DFT results

Within HSE06@PBE, MgZnO₂ (Pm) (biaxial ε∥ = +1%, (001) plane) is found to have a calculated direct gap Eg,dir of 3.928 eV. Measurements on MgZnO2 (alloy, P63mc) find a band gap of 4.5 eV (film). Within PBEsol, MgHg₃S₄ (Pm) (remark: doubtful: the gap is so narrow that the bands may be inverted) is found to have an average electron effective mass of 0.04 m₀. BaSc₂Si₂O₈ (P-3c1) was studied in MACE-MPA-0 (machine-learned potential), where its Hill-averaged shear modulus GH equals 24.87 GPa, its aggregate Young's modulus Y (VRH) equals 66.31 GPa, its elastic constant C11 equals 100.7 GPa, its elastic constant C12 equals 44.44 GPa, its elastic constant C13 equals 50.21 GPa and its elastic constant C33 equals 104.8 GPa. Within LDA, Co2MoVAs4 (P-6m2) (on the lattice of Co2MoVP4) is found to have an average nearest-neighbor distance of 2.267 Å and an average distance from the As site to its 6 nearest neighbors of 2.317 Å. YLuO₃ (P3m1) (biaxial ε∥ = -3%, (0001) plane) was studied in PBE, where its min. optical phonon freq. at Γ (imag. as negative) equals 114.1 cm-1, its average high-frequency dielectric constant equals 4.464, its long-wavelength refractive index n∞ averaged over polarisation directions equals 2.113 and its birefringence (ne − no) equals -0.076. PbSe (Cmcm) was studied in rVV10, where its calculated direct gap Eg,dir equals 0.713 eV. Experimentally, PbSe (rocksalt, Fm-3m) has a smallest direct gap of 0.29 eV (300 K). Pb₂CGe (P3m1) was studied in PBE, where its density of states within about 0.2 eV of the Fermi energy equals 0.398 states/eV per atom. Within PW91, VW (Pm-3m) is found to have a calculated VBM–CBM gap of 0.00 eV. Within MACE-MPA-0 (machine-learned potential), CsCl-type MgY is found to have a polycrystalline longitudinal sound velocity of 4.861 km s⁻¹, a transverse sound velocity vt of the polycrystalline aggregate of 2.867 km s⁻¹ and an elastic Debye temperature θD of 313.0 K. Pd₂Ni₂SiGe₃ (Pm) (biaxial ε∥ = +1%, (001) plane) was studied in PBEsol, where its atomic volume equals 14.3 A^3/atom. Within PBEsol, Hf₂Ag (I4/mmm) is found to have an atomic volume of 19.8 A^3/atom. Within rev-vdW-DF2, GeSe (P63/mmc) is found to have a crystallographic density Dx of 5.485 g/cm³, an average nearest-neighbor distance of 2.847 Å, an a-axis lattice constant of 3.904 Å, a c-axis length of 6.953 Å and a shortest interatomic distance involving Ge of 2.847 Å. When GeSe (Pnma) is measured, the density is 5.6 g/cm³.